First-principles data

Rh3SbTe2 [P6_3/mmc, No. 194] by r2SCAN+rVV10 -> formation energy -0.2 eV/atom
Th3As4 [Pnma, No. 62] by r2SCAN+rVV10 -> modulus of elasticity in shear 41 GPa, Young's modulus of elasticity 106 GPa
Ba2Ge2BN [Ama2, No. 40] by r2SCAN+rVV10 -> mean atomic volume 25 Å³ per atom
BaSrC3 [Cm, No. 8], N_{C} by derived from HSE06, and from a hydrogen-like model (on r2SCAN+rVV10's band mass), and from the study of a defect (r2SCAN+rVV10, against HSE06's band edges) -> E_f(ionized donor, E_F = E_CBM) 0.38 eV
Zr15Ag2Hg2Sb [P4_2/m, No. 84] by r2SCAN+rVV10 -> D_calc 8.19 g/cm3, ΔE vs. competing phases 28 meV per atom, cohesive energy per atom 5.23 eV/atom, total density of states (TDOS) at E_F 0.54 per eV per atom
NbP [P-6m2, No. 187] by r2SCAN -> magnetization M 0.0 μ_B/atom
Pd7B4 [C2/c], (111) surface by r2SCAN -> E_vac − E_F 4.5 eV
TiTaB3(010) surface [Cmcm, No. 63] by PBEsol -> E_vac − E_F 4.5 eV
Sr2GeO4 [Fddd, No. 70] by r2SCAN -> formation energy -2.7 eV/atom
Zn15Hf16OsO48(111) surface [P1, No. 1] by r2SCAN (remark: perhaps lowered by a distortion) -> specific surface energy 1.7 J/m²
Cd2ZnGaSbTe3 [Pmn21] by r2SCAN+rVV10 -> formation energy -0.4 eV/atom
NiPd3AuHgAl3 [Amm2, No. 38] by r2SCAN -> bulk elastic modulus 144 GPa
B3PS3 [C222_1, No. 20] by r2SCAN -> bulk elastic modulus 111 GPa
Ga2Se2S [R3m, No. 160] by r2SCAN+rVV10 -> modulus of elasticity in shear 21 GPa, Young's modulus of elasticity 53 GPa
Sc2CCl2 [R-3m, No. 166] by r2SCAN+rVV10 -> D_calc 3.19 g/cm3, ΔE vs. competing phases -58 meV per atom, cohesive energy per atom 5.63 eV/atom
Ti3Si(111) surface [Pm-3m, No. 221] by r2SCAN -> E_vac − E_F 4.2 eV
Rh3In5Te2 [I-43m, No. 217] by PBEsol -> modulus of elasticity in shear 44 GPa, Young's modulus of elasticity 116 GPa
FePd2Au2 [I4/mmm, No. 139] by r2SCAN -> D_calc 14.10 g/cm3, ΔE vs. competing phases 3 meV per atom, cohesive energy per atom 4.05 eV/atom, total density of states (TDOS) at E_F 0.40 per eV per atom
hexagonal RhB by r2SCAN+rVV10 -> D_calc 9.41 g/cm3, ΔE vs. competing phases -67 meV per atom, cohesive energy per atom 6.50 eV/atom, total density of states (TDOS) at E_F 0.13 per eV per atom
BaHgSe2 [Cmc2_1, No. 36] by r2SCAN+rVV10 -> magnetization M 0.0 μ_B/atom
Ni8Zn8B [I4/mmm, No. 139], slab: large by r2SCAN (remark: −1.29 eV on another face) -> r2SCAN E_ad(NH3) -1.00 eV
Ca2TeO5 [Pnma, No. 62] by r2SCAN -> D_calc 4.64 g/cm3, ΔE vs. competing phases 82 meV per atom, cohesive energy per atom 4.88 eV/atom
TlTiTe2 [P-3m1], (0001) surface by r2SCAN -> specific surface energy 0.2 J/m²
TiIr [Cmcm] by r2SCAN -> bulk elastic modulus 228 GPa
delta-Pd2Al3 by r2SCAN+rVV10 -> formation energy -0.8 eV/atom
NaY2S3 [P6_3/mmc, No. 194] by r2SCAN -> mean atomic volume 22 Å³ per atom
MgSb2O6 [P42/mnm] by HSE06 -> theoretical E_gap 3.2 eV; vs observed: optical gap = 4.3 eV (powder, optical)
KCa7GaSn6Te7O42 [P3, No. 143] by a hybrid's calculation of manganese's light (HSE06 ΔSCF on r2SCAN+U's structure, scaled to measurement) -> Mn²⁺ photoluminescence (PL) energy 1.84 eV
KHf2GeTe2 [P-3m1] by r2SCAN+rVV10 -> formation energy -1.0 eV/atom
Hf5Si4 [P41212] by r2SCAN -> magnetization M 0.0 μ_B/atom
Ag2CuPS4 [I-42m, No. 121] by HSE06 -> theoretical band gap including spin-orbit coupling 1.69 eV, ΔE vs. competing phases 56 meV per atom
ZnAl2GeSb4 [P-42m], (101) surface by r2SCAN+rVV10 -> specific surface energy 0.8 J/m²